DFT results

PBEsol run on tetragonal Cr2Nb2C3 (I4/mmm, No. 139) finished: formation energy per atom = -0.1 eV atom⁻¹
PBE+U run on monoclinic Rb2TaVO6 (C2/m, No. 12) finished: formation energy per atom = -2.6 eV atom⁻¹
HSE06@PBE run on tetragonal RbInS2 (I-42d, No. 122) finished: calculated min. direct gap = 2.847 eV
SevenNet-l3i5 (machine-learned potential) run on cubic Cd2Ta2O7 (Fd-3m, No. 227), +4.5% equibiaxial strain in (110) finished: cell volume per atom = 14 Å³/atom [lab value: unstrained Cd2Ta2O7 (Fd-3m): volume 12.71 Å³/atom (diffraction)]
MACE-MPA-0 (machine-learned potential) run on tetragonal Ba2BiNbO6 (P4/mmm, No. 123), at 10 gigapascals finished: cell volume per atom = 15 Å³/atom
PBEsol run on rhombohedral Hg5S3Se2 (R3m, No. 160) finished: cell volume per atom = 27 Å³/atom
PBE run on rhombohedral LiBiO3 (R-3c, No. 167) finished: frequency of the lowest Γ-point optical mode (negative values denote imaginary frequencies) = -154.6 cm^-1
PBEsol run on Ba2TiSnO6 (P4/mmm), +1% biaxial strain in the (110) plane (remark: doubtful) finished: direction-averaged hole mass mh (harmonic mean) = 1.137 mₑ
LDA run on SnPtS4, two-dimensional (2D) nanosheet, in-plane strain: +1%, biaxial finished: electron affinity χ = 5.2 eV
PBEsol run on rhombohedral InGa3Al2N6 (R3, No. 146), +1.5% equibiaxial strain in (0001) finished: lattice strain perpendicular to the (0001) planes = -0.852 %
PBEsol run on monoclinic Ta3WC2N2 (Cm, No. 8), -2.4% equibiaxial strain in (100) finished: density of states N(E) averaged over approximately EF ± 0.2 eV = 0.342 states/eV per atom, E_strain = 33.22 meV atom⁻¹, mean in-plane normal stress in the tension-positive convention = -21.89 GPa
PET-MAD-S 1.6 (machine-learned potential) run on rhombohedral In6GaTe6Se (R3m, No. 160), +2% biaxial (0001) strain at constant perpendicular cell length finished: E_strain = 6.273 meV atom⁻¹, mean in-plane normal stress in the tension-positive convention = 1.681 GPa
PET-OMat-S (machine-learned potential) run on trigonal TiMoN2 (P3m1, No. 156), -3% equibiaxial strain in (0001) finished: E_strain = 35.80 meV atom⁻¹, mean in-plane normal stress in the tension-positive convention = -20.54 GPa
PBE run on tetragonal BaTiO3 (P4mm), -0.75% biaxial strain in the (100) plane finished: calculated min. direct gap = 2.276 eV [lab value: unstrained BaTiO3 (tetragonal, P4mm): smallest direct gap 3.05 eV (single crystal, 298 K, from k^2 extrapolation, optical absorption edge)]
HSE06@PBE run on monoclinic MgSn5O6 (Cm, No. 8) finished: calculated band-gap energy = 1.3 eV
PBE run on ferroelectric orthorhombic HfO2 finished: calculated min. direct gap = 4.579 eV [lab value: HfO2 (monoclinic, P21/c): smallest direct gap 5.61 eV (powder, 300 K, diffuse reflectance)]
PBEsol run on SnO, two-dimensional (2D) nanosheet, uniaxially strained in-plane by +2.4%, normal to a shortest lattice vector, remaining dimensions unchanged finished: calculated min. direct gap = 2.970 eV
SevenNet-l3i5 (machine-learned potential) run on cubic Cs2FBr (Fm-3m, No. 225) (remark: without LO-TO splitting) finished: highest optical phonon frequency at Γ = 95 cm^-1
TPSS run on rhombohedral InWAs3 (R-3c, No. 167) (remark: doubtful: it includes the strain energy of another functional's geometry) finished: formation energy per atom = 0.2 eV atom⁻¹
PBE run on tetragonal Cu2GaVSe4 (I-4, No. 82) finished: magnetic moment per atom = 0.2 Bohr magnetons per atom
rev-vdW-DF2 run on tetragonal Ti2CS2 (I4/mmm, No. 139) finished: density of states N(E) averaged over approximately EF ± 0.2 eV = 0.317 states/eV per atom
PBE+D4 run on orthorhombic CdZn3Se4 (Amm2, No. 38) finished: formation energy per atom = -0.6 eV atom⁻¹
PBEsol run on Pb2ZrSnO6 (Cm), +2.4% biaxial strain in the (001) plane finished: longest O–X distance (X = first-shell neighbor) = 2.304 Å, lattice strain perpendicular to the (001) planes = -1.937 %
PBEsol run on trigonal InGaN2 (P3m1, No. 156) finished: calculated band-gap energy = 0.3 eV [lab value: In0.5Ga0.5N (alloy, wurtzite, P63mc): band gap 1.75 eV (film, 295 K, optical absorption)]